Ga4Al2AsSb5 in P1, triclinic, neutral antimony antisite on the aluminum site (SbAl) (site 2 of 2), 36 atoms per supercell; HLE16; computed largest spacing between adjacent energy levels near the Fermi level 0.229 eV; computed occupied-unoccupied gap 0.203 eV
orthorhombic cadmium diphosphide, zinc replacing phosphorus (ZnP) (site 2 of 2), 1 of 16 replaced; HSE06; computed largest spacing between adjacent energy levels near the Fermi level 0.676 eV; computed occupied-unoccupied gap 0.000 eV; vs expt.: undoped CdP2 (phase not stated): band gap 2.02 eV
high-pressure clinoenstatite (MgSiO3) in C2/c; DD-r²SCANH; computed largest spacing between adjacent energy levels near the Fermi level 8.931 eV; computed occupied-unoccupied gap 8.931 eV; vs expt.: MgSiO3 (enstatite, Pbca): band gap 8.8 eV (300 K, normal-incidence specular reflectance)
silver indium diselenide (AgInSe2) in R-3m, rhombohedral, beryllium replacing indium (BeIn), 1 of 7 replaced; HSE06; computed largest spacing between adjacent energy levels near the Fermi level 0.665 eV; computed occupied-unoccupied gap 0.000 eV; vs expt.: undoped AgInSe2 (chalcopyrite, I-42d): band gap 1.24 eV
Ag4TeO4S in P213, cubic; HISS; computed largest spacing between adjacent energy levels near the Fermi level 2.225 eV; computed occupied-unoccupied gap 2.225 eV
K3ReH6 in Fm-3m, cubic; HSE06 (remark: doubtful); computed largest spacing between adjacent energy levels near the Fermi level 1.475 eV
MgAl10O16 in R3m, rhombohedral, hydrogen replacing oxygen (HO) (site 1 of 8), 1 of 16 replaced; GW (G₀W₀@r²SCAN); computed largest spacing between adjacent energy levels near the Fermi level 3.298 eV; computed occupied-unoccupied gap 2.281 eV
LaSF in P4/nmm, Se substituting for S, 1 in 8; HSE06; computed largest spacing between adjacent energy levels near the Fermi level 2.295 eV; computed occupied-unoccupied gap 2.295 eV; vs expt.: undoped LaSF (P4/nmm): band gap 2.71 eV (powder, diffuse reflectance)
monoclinic tungstic oxide in P21/c, monoclinic, tin replacing tungsten (SnW) (site 1 of 2), 1 of 8 replaced; HISS (remark: doubtful); computed largest spacing between adjacent energy levels near the Fermi level 2.023 eV; cell spin magnetic moment 2 μB; highest spin moment of any atom 0.660 μB; vs expt.: WO3 (P21/c): band gap 2.8 eV (n-type)
ordered InAs0.75Sb0.25 in I-42m, tetragonal, silicon replacing arsenic (SiAs) (site 2 of 2), 1 of 12 replaced; HSE06; computed largest spacing between adjacent energy levels near the Fermi level 0.261 eV; computed occupied-unoccupied gap 0.000 eV
Cd5HgS6 in P2; SG4; computed largest spacing between adjacent energy levels near the Fermi level 0.802 eV; computed occupied-unoccupied gap 0.802 eV
Mg2GaPN4 in Pmn21, orthorhombic, mercury replacing gallium (HgGa), 1 of 4 replaced; TASK; computed largest spacing between adjacent energy levels near the Fermi level 2.880 eV; computed occupied-unoccupied gap 0.000 eV
stannite Cu2ZnSiTe4 in I-42m; BEEF-vdW; computed largest spacing between adjacent energy levels near the Fermi level 0.318 eV; computed occupied-unoccupied gap 0.318 eV; vs expt.: band gap 1.47 eV (stannite, 300 K, direct)
B1 yttrium mononitride, magnesium replacing yttrium (MgY), 1 of 16 replaced; HSE06; computed largest spacing between adjacent energy levels near the Fermi level 1.311 eV; computed occupied-unoccupied gap 0.000 eV; vs expt.: undoped YN (Fm-3m): band gap 1.5 eV
Y3Sc3In2N8 in P2/m, monoclinic; HSE06; computed largest spacing between adjacent energy levels near the Fermi level 1.825 eV; computed occupied-unoccupied gap 1.825 eV
Ba3AlN3 in P63/m, hexagonal, neutral aluminum self-interstitial (Al_{i}), 42 atoms per supercell; HSE06 (remark: doubtful); computed largest spacing between adjacent energy levels near the Fermi level 0.475 eV
distrontium stannate (Sr2SnO4) in P42/ncm, tetragonal; mBEEF; computed largest spacing between adjacent energy levels near the Fermi level 3.612 eV; computed occupied-unoccupied gap 3.612 eV; vs expt.: Sr2SnO4 (Cmce): optical gap 4.6 eV (roughly, at an unstated temperature, by optical absorption)
Fr2LiInCl6 in Fm-3m, cubic, zinc replacing indium (ZnIn), 1 of 4 replaced; TASK; computed largest spacing between adjacent energy levels near the Fermi level 4.447 eV; computed occupied-unoccupied gap 0.000 eV
ordered Rb0.5K0.5MgH3 in P4/mmm, tetragonal, cesium replacing potassium (CsK), 1 of 4 replaced; PBEsol; computed largest spacing between adjacent energy levels near the Fermi level 2.147 eV; computed occupied-unoccupied gap 2.147 eV
Sr2CoReO6 in P21/c, monoclinic, neutral rhenium vacancy (VRe), 40 atoms per supercell; HSEsol (remark: not the ground state); computed largest spacing between adjacent energy levels near the Fermi level 0.903 eV; computed occupied-unoccupied gap 0.505 eV; cell spin magnetic moment 11 μB; highest spin moment of any atom 2.914 μB
ordered GaP0.5Sb0.5 in P1, triclinic, neutral hydrogen at an interstitial site (H_{i}), 32 atoms per supercell; HSE06; computed largest spacing between adjacent energy levels near the Fermi level 0.904 eV; computed occupied-unoccupied gap 0.000 eV
SnGe2STe2 in P3m1, trigonal; HSE12s; computed largest spacing between adjacent energy levels near the Fermi level 0.727 eV; computed occupied-unoccupied gap 0.727 eV
NiAs-type BaO in P63/mmc; TASK; computed largest spacing between adjacent energy levels near the Fermi level 3.954 eV; computed occupied-unoccupied gap 3.954 eV; vs expt.: BaO (Fm-3m): band gap 3.95 eV
calcium tungsten oxide (CaWO4) in C2/c, monoclinic, rhenium replacing tungsten (ReW), 1 of 4 replaced; HSE06; computed largest spacing between adjacent energy levels near the Fermi level 2.972 eV; computed occupied-unoccupied gap 2.129 eV; cell spin magnetic moment 1 μB
Sn3PtS3Se5 in P3m1, trigonal, bismuth replacing platinum (BiPt), 1 of 4 replaced; DD-PBE0 (remark: doubtful); computed largest spacing between adjacent energy levels near the Fermi level 0.372 eV; cell spin magnetic moment 0.500 μB; highest spin moment of any atom 0.056 μB
cesium lead trifluoride (CsPbF3) in R3c, rhombohedral; HSE06; computed largest spacing between adjacent energy levels near the Fermi level 4.635 eV; computed occupied-unoccupied gap 4.635 eV
sulfuric anhydride (SO3) in P21/c, monoclinic, selenium replacing oxygen (SeO) (site 2 of 3), 1 of 24 replaced; HSE06+D3(BJ); computed largest spacing between adjacent energy levels near the Fermi level 5.017 eV; computed occupied-unoccupied gap 5.017 eV
HfSn2PtS8 in C2/m, monoclinic, indium replacing tin (InSn), 1 of 4 replaced; SCAN+rVV10; computed largest spacing between adjacent energy levels near the Fermi level 0.943 eV; computed occupied-unoccupied gap 0.000 eV
AgBi2O3F in P21/m, monoclinic, neutral oxygen vacancy (VO) (next to 3 Bi), 28 atoms per supercell; DD-r²SCANH+SOC; computed largest spacing between adjacent energy levels near the Fermi level 1.902 eV; computed occupied-unoccupied gap 1.902 eV
paraelectric SbSI in Pnma, Cd substituting for Sb, 1 in 8; HSE06+D3(BJ) (remark: doubtful: the run may have ended in a false, metastable or unconverged electronic or spin state); computed largest spacing between adjacent energy levels near the Fermi level 2.099 eV; computed occupied-unoccupied gap 0.000 eV; vs expt.: undoped SbSI (paraelectric orthorhombic Pnma): band gap 1.89 eV (single crystal, 300 K, optical absorption spectroscopy)
Cd3Zn3S2Se4 in Pm, monoclinic, neutral hydrogen at an interstitial site (H_{i}), 24 atoms per supercell; r2SCAN; computed largest spacing between adjacent energy levels near the Fermi level 1.311 eV; computed occupied-unoccupied gap 0.000 eV
GaAlSSe2 in Cc, monoclinic, neutral aluminum antisite on the gallium site (AlGa), 30 atoms per supercell; PBE0-1/3; computed largest spacing between adjacent energy levels near the Fermi level 4.582 eV; computed occupied-unoccupied gap 4.582 eV